We ran DFT (LDA) on a sheet of WSeTe (remark: doubtful) and found that its electron affinity is 3.57 eV.

We ran SOGGA on hexagonal Zr₄NiGaN₂ (P6̄m2, #187) and found that its volume per atom is 15.0 Å³ per atom.

We ran hybrid DFT (HSE06) on monoclinic LaNiAl (C2/m, #12) and found that its ΔHf is -0.58 eV per atom.

We ran rev-vdW-DF2 on orthorhombic CdPbMg₂O₄ (Pmm2, #25) and found that its volume per atom is 16.6 Å³ per atom.

We ran DFT-PBEsol on tetragonal HgSc₂Zr (P4/mmm, #123) (on the lattice of MgSc2Zr) and found that its DOS within ~0.2 eV of EF is 1.135 states/eV per atom and its average vF is 2.335 10⁵ m/s.

We ran evGW@r2SCAN on Bi3S3O2 (I4/mmm) (at 4 GPa) and found that its theoretical energy band gap is 0.66 eV.

When triclinic C₄₀H₆₀N₂O₆ (P1̄, #2) (at 4 GPa) is calculated with rVV10 (remark: without LO-TO splitting), the highest optical phonon frequency at Γ is 3189 cm-1.

We ran SCAN on Li8Cu (I4/mmm) and found that its DOS within ~0.2 eV of EF is 0.442 states/eV per atom.

When a sheet of CrOCl (chromium(III) oxychloride) (-0.5% uniaxial strain in its plane, at right angles to a shortest lattice vector) is calculated with hybrid DFT (HSE06), the theoretical energy band gap is 3.39 eV.

When trigonal ZrMo₂O₈ (zirconium molybdate) (P3̄m1, #164) is calculated with HSE06+D3, the volume per atom is 16.5 Å³ per atom. Measurements on ZrMo2O8 (C2/c) find a volume of 13.00 Å³/atom (diffraction).

We ran DFT-PBEsol on hexagonal Hf₄ZnGaN₂ (P6̄m2, #187) and found that its DOS within ~0.2 eV of EF is 0.308 states/eV per atom.

When trigonal MnCo₃Ga₂ (P3̄m1, #164) (at 3 GPa) is calculated with DFT (r2SCAN), the magnetization M is 0.81 μ_B/atom.

When orthorhombic La₆In₂AlGe (F222, #22) is calculated with DFT (r2SCAN), the density is 6.319 g/cm³, the mean nearest-neighbour (NN) spacing is 3.144 Å, the a-axis length is 7.338 Å, the b-axis length is 9.752 Å, the unit-cell parameter c is 17.08 Å and the avg. NN distance at the Al site (8 neighbors) is 3.226 Å.

We ran rev-vdW-DF2 on rhombohedral TiPt₂S₆ (R3̄, #148) and found that its volume per atom is 19.1 Å³ per atom.

We ran SCAN+rVV10 on tetragonal AgAlHfSe₄ (I4̄, #82) and found that its electron band mass is 0.74 m0.

We ran TASK on AgAuGa2S4 (P2221) and found that its hole effective mass mh* harmonically averaged over directions is 0.581 m0.